Calculated properties

ordered Mg₀.₅Zn₀.₅Se (space group No. 160) was studied in optB88-vdW, where its average electron effective mass equals 0.12 m0.
Within rSCAN, magnesium germanium nitride (MgGeN₂) (space group No. 160) is found to have an average electron effective mass of 0.15 m0.
rutile tin dioxide (space group No. 136) (at a pressure of 1.5 GPa) was studied in PBEsol, where its average electron effective mass equals 0.18 m0. Experimentally, SnO2 (P42/mnm) at ambient pressure has an electron mass of 0.3 m_e (density-of-states).
ScAlN2 (space group P3m1) (-3% biaxial strain in the (0001) plane) was studied in PBE (remark: doubtful), where its average electron effective mass equals 0.86 m0.
Within PBE, MgCN2 (space group R-3m) is found to have an average electron effective mass of 0.94 m0.
Within GLLB-SC, ordered CdTe₀.₅S₀.₅ (space group No. 8) is found to have an average electron effective mass of 0.12 m0.
zinc telluride (ZnTe) was studied in revPBE+D3(BJ), where its average electron effective mass equals 0.10 m0. Experimentally, ZnTe (F-43m) has an electron mass of 0.13 m_e.
Within SCAN, InB₃P₄ (space group No. 121) is found to have an average electron effective mass of 0.30 m0.